Simulation summary

gallium monophosphide (GaP), two-dimensional (2D) nanosheet; LDA; electron affinity (EA): 4.27 eV
Cu3Au-type MnPt3, at 6 GPa; GGA-PBE; cell parameter a: 3.894 Å; theoretical density: 18.01 g/cc; mean distance to the closest neighbouring atom: 2.753 Å; d_min(Mn–first shell): 2.753 Å; d_max from Mn to its first coordination shell: 2.753 Å; change in cell volume: -2.586 %; vs experiment: MnPt3 (Pm-3m) at ambient pressure: a = 3.89 Å
Ge7Si3 (space group R3m); GGA-PBE; calculated VBM–CBM gap: 0.39 eV
HfWSiGe (space group Pmmm); GGA-PBE (remark: without LO-TO splitting); ω_max(Γ): 282 cm^-1
Mg5Zn2O7 (space group I4/mmm, #139); GGA-PBE; heat of formation: -2.32 eV/atom
2H-SnS2 (space group P-3m1); MACE-MPA-0+D3(BJ) (machine-learned potential); stiffness matrix element C44: 13.37 GPa; Voigt-Reuss-Hill Poisson ratio ν_VRH: 0.245
In3Ga2AlP6 (space group P3m1, #156), biaxially strained by -2.4% in the (0001) plane; GGA-PBEsol; calculated VBM–CBM gap: 0.82 eV
carborundum (SiC) (space group Amm2, #38); GFN1-xTB (tight binding); average volume per atom: 11.4 Å³ per atom; vs experiment: SiC (27-layer polytype, R3m): volume 10.34 Å³/atom (diffraction)
TaVCN (space group R3m, #160), fixed TaNbCN cell; GGA-PBE; density of states N(E) averaged over approximately E_F ± 0.2 eV: 0.495 states/eV per atom; average v_F: 4.123 10⁵ m/s
strontium hafnium oxide (SrHfO3) (space group Cmcm, #63), uniaxially strained by -1% along [100]; GGA-PBE; average volume per atom: 13.8 Å³ per atom
ZrMoN2 (space group R-3m, #166), uniaxially strained by +1.5% along [1-100]; LDA; density of states N(E) averaged over approximately E_F ± 0.2 eV: 0.565 states/eV per atom; average v_F: 4.491 10⁵ m/s
K2Hg2PSb (space group P-6m2, #187); MACE-MPA-0+D3(BJ) (machine-learned potential); shear modulus (VRH average): 15.81 GPa; Young's modulus E in the Hill approximation: 40.10 GPa; stiffness matrix element C11: 82.26 GPa; stiffness matrix element C12: 44.68 GPa; stiffness matrix element C13: 13.52 GPa; stiffness matrix element C33: 22.16 GPa
Ba2AlTaO6 (space group P4/mmm); HSE06@PBE; calculated VBM–CBM gap: 2.81 eV
ScFeCl6, sheet, +2% biaxial strain in its plane; HSE06; largest local spin magnetic moment μ_spin: 4.084 μB
Ba2PbBi2 (space group Cmc21, #36); GGA-PBEsol; heat of formation: -0.69 eV/atom
Ge5Sn3 (space group Amm2, #38), at 5 GPa; GGA-PBE; average volume per atom: 26.2 Å³ per atom
ZrTi3Si3Ge (space group Pm), -0.75% biaxial strain in the (010) plane; GGA-PBEsol; density of states N(E) averaged over approximately E_F ± 0.2 eV: 0.286 states/eV per atom; strain energy per atom: 1.507 meV/atom; average in-plane stress (tensile positive): -2.126 GPa
RuCuAl2 (space group Cmme, #67), uniaxially strained by +2.4% along [100]; SCAN; density of states N(E) averaged over approximately E_F ± 0.2 eV: 0.498 states/eV per atom
CoMo3 (space group Immm, #71); GGA-PBE (remark: not the ground state); density of states N(E) averaged over approximately E_F ± 0.2 eV: 1.260 states/eV per atom; average v_F: 2.975 10⁵ m/s; largest local spin magnetic moment μ_spin: 0.000 μB; degree of spin polarisation around E_F: -22.32 %
LaY2ScO6 (space group P3m1, #156); MACE-MPA-0 (machine-learned potential); heat of formation: -3.55 eV/atom
rhombohedral BiAlO3 (space group R3c, #161); GGA-PBE; directional harmonic mean hole mass ⟨1/m_h*⟩⁻¹: 1.569 m_0
AgAuRe2O8 (space group I-4, #82); GGA-PBE (remark: doubtful); directional harmonic mean hole mass ⟨1/m_h*⟩⁻¹: 2.235 m_0
MgZnTe2 (space group Cm, #8); r²SCAN; calculated smallest direct gap: 2.330 eV
CdZnSSe (space group P3m1, #156), uniaxially strained by -1.2% along [0001]; LDA; average volume per atom: 22.8 Å³ per atom